First-principles data

HSE03 gives Pb₄SSeTe₂ [P2/m] (under +1.8% shear between [100] and [010]) a theoretical band gap of 0.85 eV.
mBJ predicts that VAl₃O₆ [R3] (under biaxial strain of +2% in the (0001) plane) has a largest spin moment on one atom of 1.795 μB.
r²SCAN predicts that Na₈InHg₃Pb₄ [P6̄m2] (under biaxial strain of +3% in the (0001) plane) (remark: doubtful: it includes the strain energy of another functional's geometry) has an energy relative to the unstrained cell of 22.96 meV/atom.
PBEsol predicts that CoNi₂B₃ [Amm2] has a density of states within about 0.4 eV of the Fermi level of 0.409 states/eV per atom.
PBE gives strontium manganite [P6₃/mmc] (cell parameters taken from BaMnO₃) (remark: without LO-TO splitting) a highest zone-center phonon frequency of 628 cm⁻¹. In the lab, unstrained SrMnO3 (Pm-3m) shows a highest zone-centre phonon of 508 cm⁻¹ (polycrystal, 95.8% dense, 80 K, Raman).
r²SCAN predicts that Zn₂GeSiN₄ [P2₁] (under +6.75% shear between [001] and [010]) has a mean electron effective mass of 0.27 electron masses.
PBEsol predicts that MnCdTe2 [R3m] (remark: not the ground state) has a largest spin moment on one atom of 4.260 μB.
HSEsol predicts that Cs2PbSnBr6 [P4/mmm] (P4/mmm order with 67% unlike pairs) has a theoretical band gap of 1.49 eV.